* Pt2Rh2CuAl3 (Pmmm), 1 + 1 superlattice: LDA calculated bandgap 0.0 eV
* HfTiI5Br (Cm), 1 + 1 superlattice: r2SCAN+D3(BJ) calculated bandgap 0.0 eV
* AsCa2H2Mn2Sb (P4mm, No. 99), superlattice with 1/1 periodicity: PBEsol (remark: not the ground state) heat of formation -0.5 eV/atom
* ordered Sc0.5Ga0.5N (Pmc2_1, No. 26): r2SCAN (remark: doubtful) harmonic mean of the directional hole effective masses 3.268 m_0
* TaTiW2 (Pmmm, No. 47), superlattice with 3/3 periodicity: r2SCAN reflectance R at λ = 589 nm 43.62 %, n at 589 nm 2.753, k (589 nm) 2.334, n at 193 nm 1.271, k (193 nm) 3.128
* BaOSnSr2 (P4/mmm, No. 123): r2SCAN heat of formation -1.7 eV/atom
* TiPtCuAu (I-4m2): SevenNet-l3i5 (machine-learned potential) heat of formation -0.5 eV/atom
* MnCoPt2 (P4/mmm): PBEsol (remark: not the ground state) calculated bandgap 0.0 eV
* CsBiS2 (R3m): PBEsol electron effective mass m* 0.22 m_0
* CdTi (P4/nmm, No. 129): BLYP D(E) averaged from about 0.4 eV below to about 0.4 eV above E_F 0.733 states/eV per atom
* NaPoSSe (P2/c, No. 13), superlattice with 2/2 periodicity: r2SCAN crystal density 5.609 g/cm³, ⟨d_NN⟩ 2.821 angstrom, lattice parameter along the a axis 7.171 angstrom, b 8.339 angstrom, unit-cell edge length c 7.167 angstrom, β (conventional cell) 108.6 °
* VWNi8 (Pmmm), 1 + 1 superlattice: r2SCAN+rVV10 calculated bandgap 0.0 eV
* CdTe (P6_3/mmc, No. 194): MS2 volume per atom 27 Å³/atom [experimental value: CdTe (F-43m): volume = 34.01 Å³/atom (diffraction)]
* InS (Pnnm, No. 58): HSE06 calculated bandgap 2.2 eV [experimental value: band gap = 2.07 eV (β, orthorhombic, indirect)]
* Cs3Rb3Se5Te (P31m, No. 157), superlattice with 1/1 periodicity: rMGGAC calculated bandgap 1.6 eV
* Hf4Ir3Rh3 (Cmme, No. 67), superlattice with 2/2 periodicity: TM (remark: doubtful: it includes the strain energy of another functional's geometry) heat of formation -0.7 eV/atom
* NbVCr4 (F-43m), 1 + 1 superlattice: PBEsol volume per atom 13 Å³/atom
* AuCuInZr3 (P4/mmm, No. 123), superlattice with 1/1 periodicity: AM05 (remark: doubtful: it includes the strain energy of another functional's geometry) heat of formation -0.3 eV/atom
* ordered Ta3Al0.5Ga0.5 (C2/m, No. 12), superlattice with 2/2 periodicity: PBEsol heat of formation -0.1 eV/atom
* ordered NbMo2.5W2.5 (P2/m, No. 10), superlattice with 1/1 periodicity: PBEsol+DMFT largest long-lived d-shell local moment in the paramagnetic state 0.090 Bohr magnetons, largest instantaneous d-shell magnetic moment 1.725 Bohr magnetons, mass enhancement factor 1.056
* ordered Ga0.5Al0.5O (R-3m, No. 166): PBEsol volume per atom 10 Å³/atom
* NdSF (P4/nmm): HSE06 calculated bandgap 2.1 eV [experimental value: optical gap = 2.6 eV (tetragonal, PbFCl type, diffuse reflectance)]
* AuCl4Cs (C2/c, No. 15): AM05 (remark: doubtful: it includes the strain energy of another functional's geometry) heat of formation -1.0 eV/atom
* Si4TaTi (P2/c, No. 13), superlattice with 2/2 periodicity: r2SCAN D(E) averaged from about 0.4 eV below to about 0.4 eV above E_F 0.270 states/eV per atom, G_H 131.5 GPa, Young's modulus E in the Hill approximation 313.6 GPa, ν_H 0.193, longitudinal wave velocity of the polycrystalline aggregate 7.204 km s⁻¹, shear sound speed (polycrystalline) 4.446 km s⁻¹
* GeIr (P6_3/mmc, No. 194): LDA calculated bandgap 0.0 eV [experimental value: GeIr (phase not stated): band gap = 0 eV (a metal, no gap)]
* AgBaCa (Cmcm, No. 63): PBEsol heat of formation -0.1 eV/atom
* MgHfZr (P2/m), 1 + 1 superlattice: PBEsol+SOC D(E) averaged from about 0.4 eV below to about 0.4 eV above E_F 0.784 states/eV per atom
* CoNbRu (P6_3/mmc, No. 194): r2SCAN calculated bandgap 0.0 eV
* Ag2BaPd (Cmcm, No. 63): r2SCAN volume per atom 25 Å³/atom
* Ta2V (P4/mmm, No. 123): HSE06 D(E) averaged from about 0.4 eV below to about 0.4 eV above E_F 1.180 states/eV per atom
* ordered La2Se1.5S1.5 (P-1, No. 2), superlattice with 2/2 periodicity: r2SCAN electron effective mass m* 0.55 m_0
* Ti2Ni3 (I4/mmm): EAM (force field) (remark: doubtful: it relaxed to a cell whose proportions differ from the given one's by over 8%) elastic stiffness constant C44 89.53 GPa, Γ-point frequency of the computational cell's topmost phonon branch 279.2 cm⁻¹, ν_H 0.358